Computed values

BEEF-vdW gives tetragonal AlP (space group P42/mnm) (+1% biaxial strain in the (100) plane) an energy difference ΔE with respect to the unstrained lattice of 1.602 meV per atom and an average in-plane stress (σxx + σyy)/2 (tensile > 0) of 1.281 GPa.

HSE06 predicts that rhombohedral In3Al2P2Sb3 (space group R3m) (on the lattice of Ga3Al2P2Sb3) has a mean density of states in a window of roughly ±0.2 eV centred on EF of 0.059 states/eV per atom.

PBEsol gives tetragonal MnCoZn4 (space group P4/mmm) (remark: without LO-TO splitting) a maximum zone-center phonon frequency (no LO-TO splitting) of 262 cm-1.

mBEEF predicts that rhombohedral Ag2InGaO4 (space group R-3m) (1 + 1 superlattice) has a me* of 0.32 m_e.

r²SCAN predicts that monoclinic AlGa3PAsSb2 (space group Pm) has a density of 4.842 g/cm^3, a mean NN distance of 2.485 Å, a cell length a of 7.174 Å, a unit cell dimension b of 4.140 Å, a lattice parameter c of 7.175 Å and a β (conventional cell) of 109.6 degrees.

PBEsol predicts that InP (+2.4% shear strain between [110] and [001]) has an energy difference ΔE with respect to the unstrained lattice of 1.971 meV per atom and a shear stress τ of 1.037 GPa.

HISS gives trigonal MoSiGe (space group P3212) a volume of 13.8 A^3/atom.

HSE06 gives tetragonal HfZr2Ru3 (space group P4/mmm) (remark: without LO-TO splitting) a maximum zone-center phonon frequency (no LO-TO splitting) of 282 cm-1.

r²SCAN+D3(BJ) predicts that tetragonal HgI (space group I4/mmm) (remark: without LO-TO splitting) has a maximum zone-center phonon frequency (no LO-TO splitting) of 185 cm-1. When HgI (I4/mmm) is measured, the highest zone-centre phonon is 194 cm⁻¹ (Raman and infrared spectroscopy).

PBEsol gives tetragonal TaPt6Al (space group P4/mmm) a formation energy of -0.74 eV per atom.

HLE17 predicts that monoclinic CsAuO2 (space group C2/m) (remark: doubtful) has a me* of 2.31 m_e.

r²SCAN gives rhombohedral Sr2AuO2Cl (space group R-3m) a calculated band gap of 2.97 eV.

PBEsol gives tetragonal CdHgZn2Te4 (space group P-42m) an elastic modulus C13 of 38.33 GPa, an elastic modulus C33 of 61.80 GPa, an elastic modulus C44 of 25.06 GPa, a Poisson's ratio νH in the Hill approximation of 0.324, a longitudinal wave speed cL in a polycrystal of 3.306 km/s and a polycrystalline transverse sound velocity of 1.686 km/s.

HSE06 predicts that orthorhombic CaLaCoCu (space group Amm2) (remark: without LO-TO splitting) has a maximum zone-center phonon frequency (no LO-TO splitting) of 183 cm-1.

HSE06 gives TaHfMoRh (space group P4mm) a mean density of states in a window of roughly ±0.2 eV centred on EF of 0.358 states/eV per atom.

r²SCAN gives Zn3Sn2Te5 (space group C2/m) a lowest zone-centre optic mode frequency (negative when imaginary) of -70.80 cm-1.

PET-OMAD-S (machine-learned potential) gives tetragonal Sc2SbSe (space group P4/mmm) a formation energy of -1.33 eV per atom.

HISS predicts that tetragonal Ag3PS4 (space group I-42m) has a calculated band gap of 2.77 eV. In the lab, Ag3PS4 (Pmn21) shows a band gap of 2.43 eV (powder, diffuse reflectance).

HSE06 predicts that orthorhombic TiRu2PtAl2 (space group Cmmm) has a volume of 13.8 A^3/atom.

PBEsol gives cubic Na2PdH6 (space group Fm-3m) (+1% uniaxial strain along [001]) an energy difference ΔE with respect to the unstrained lattice of 0.114 meV per atom and a tension-positive uniaxial stress of 0.357 GPa.

PBEsol gives orthorhombic K2Pt3Se4 (space group Fmmm) an orientationally averaged effective hole mass (harmonic average) of 0.493 m_e, a polycrystalline shear modulus in the Voigt-Reuss-Hill approximation of 7.41 GPa, a modulus of elasticity (Hill average) of 20.11 GPa, a Poisson's ratio νH in the Hill approximation of 0.357 and a longitudinal wave speed cL in a polycrystal of 2.171 km/s.

r²SCAN+D3(BJ)-ATM predicts that In2Ga3P4Sb (space group R3m) (-0.8% biaxial strain in the (0001) plane) (remark: doubtful: so small a gap may close between the k-points) has a calculated band gap of 0.03 eV.

r²SCAN predicts that tetragonal CaMgPb (space group P4/nmm) (at 2 GPa) has a cell length a of 4.594 Å, a lattice parameter c of 7.663 Å, a density of 5.578 g/cm^3, a mean NN distance of 3.042 Å and a mean distance d_avg of the 9 nearest atoms from the Pb site of 3.151 Å.

MACE-MPA-0 (machine-learned potential) gives cubic Co2GaGe (space group Fm-3m) (+1.5% biaxial strain in the (001) plane) a lowest zone-centre optic mode frequency (negative when imaginary) of 148.2 cm-1.